First-principles data

We ran HSE06@PBE on W replacing Ta in ilmenite-type LiTaO₃ (12.5% W) and found that its calculated max. energy gap near EF is 4.029 eV, its calculated E_gap (HOMO-LUMO) is 1.557 eV, its total magnetic moment per cell is 1 μB and its largest local spin magnetic moment μ_spin is 0.607 μB. Experiment gives undoped LiTaO3 (R3c) a band gap of 4.53 eV (powder, diffuse reflectance). We ran PBE on the (001) surface of rock-salt ScN (Fm-3m) (8.9 Å film) (remark: doubtful: it includes the strain energy of another functional's geometry) and found that its surface formation energy is 1.1 J m-2. When the (0 0 1) B20 RuGe surface (P2₁3) (12.2 Å film) is calculated with TPSS, the work function Φ is 4.5 eV. We ran rigid-ion Morse (force field) on SnSiGeO₆ (P1) and found that its bulk modulus is 13 GPa. When Hf₂GeN₄ (Imma) is calculated with r²SCAN, the average volume per atom is 12 Å^3/atom. We ran PBEsol on a neutral vacancy on the I sublattice in LiIO₃ (P3) (30-atom cell, from the pure elements) and found that its defect formation enthalpy ΔHf is 6.3 eV. When the (112̄0) WC-type NbN surface (14.6 Å film) is calculated with LDA, the avg. NN distance rNN is 2.159 Å, the film thickness (nucleus to nucleus) is 12.95 Å and the shortest nearest-neighbor distance is 2.032 Å. We ran PBEsol on W₂MoO₉ (P3̄m1) and found that its average volume per atom is 14 Å^3/atom. When a freestanding sheet of ordered WS₁.₂Se₀.₈ (Cm) (2 layers) is calculated with PBE+D3(BJ), the reciprocal of the direction-averaged inverse hole effective mass is 1.019 m₀. When Ga₁₂SbTe₈Se₃ (Cm) (close pair) is calculated with r2SCAN+D4 (remark: doubtful: it includes the strain energy of another functional's geometry), the pair binding energy (negative = bound) is -0.159 eV. We ran LDA on a neutral vacancy on the Ge sublattice (4-fold site) in spinel Ge₃N₄ (28-atom cell, N-rich) (remark: doubtful: it includes the strain energy of another functional's geometry) and found that its defect formation enthalpy ΔHf is 7.9 eV. When B2 ScCu (Pm3̄m) is calculated with PBEsol, the lattice parameter a is 3.209 Å, the theoretical density is 5.451 g/cc, the avg. NN distance rNN is 2.779 Å and the average distance from Sc to its 8 nearest neighbors is 2.779 Å. Experiment gives it a = 3.256 Å (diffraction). We ran HSE06 on the (1 0 0) Li₄AgCl₅ surface (I4/mmm) (7.5 Å film) and found that its conduction band minimum below the vacuum level is 2.7 eV. We ran GFN1-xTB (tight binding) on zinc-blende SiGe (F-43m) and found that its G_VRH is 39.33 GPa, its Young's modulus (Voigt–Reuss–Hill average) is 100.7 GPa, its stiffness matrix element C11 is 114.7 GPa, its stiffness matrix element C12 is 57.28 GPa, its stiffness matrix element C44 is 48.59 GPa and its νH is 0.280. When the (1 0 1) ZrGeSb surface (P4/nmm) (10.4 Å film) is calculated with LDA, the surface formation energy is 1.4 J m-2. We ran SCAN on a freestanding sheet of Sb₆STe₈ (C2/m) (2 layers) and found that its E_vac − E_VBM is 4.8 eV. We ran PBEsol on a (001)-cut slab of MnS (about 12 Å thick) (remark: not the ground state) and found that its D(E) averaged from about 0.2 eV below to about 0.2 eV above EF is 0.610 states/eV per atom, its spin polarisation in the vicinity of the Fermi level is -24.14 % and its largest local spin magnetic moment μ_spin is 3.970 μB. We ran PBE+D3 on a neutral vacancy on the Se sublattice (site 1 of 3) in a sheet of ordered GeS₀.₅Se₁.₅ (36-atom cell) (remark: doubtful) and found that its work function Φ is 5.2 eV. We ran HSE06@PBE on the (1 1 0) zincblende CdTe surface (14.0 Å film) and found that its conduction band minimum below the vacuum level is 3.9 eV. When CdTe (cubic, F-43m) is measured, the electron affinity is 4.28 eV. We ran r²SCAN on Hg replacing Ag (next to 3 Br and 3 Cl) in Ag₃ClBr₂ (P3̄m1) (1 in 12) and found that its energy of substitution is 0.8 eV. When the (1 0 0) MoCo₂B₄ surface (Immm) (4.5 Å film) is calculated with PBE, the total magnetic moment per atom is 0.2 μB per atom. We ran PBE on a neutral vacancy on the Al sublattice (site 1 of 2) in defect chalcopyrite ZnAl₂Se₄ (35-atom cell) and found that its total magnetic moment per cell is 1 μB and its largest local spin magnetic moment μ_spin is 0.234 μB. When a freestanding sheet of Sn₃H (with Cl for the outermost H) is calculated with PBE, the avg. NN distance rNN is 2.612 Å, the distance between the outermost atomic planes is 13.26 Å and the distance from a substituent to the closest unsubstituted atom of the slab is 2.360 Å. We ran PET-OMat-S (machine-learned potential) on a neutral vacancy on the N sublattice (site 1 of 6) in Y₃ScIn₄Al₄N₁₂ (P3m1) (24-atom cell, from the pure elements) and found that its defect formation enthalpy ΔHf is 3.7 eV.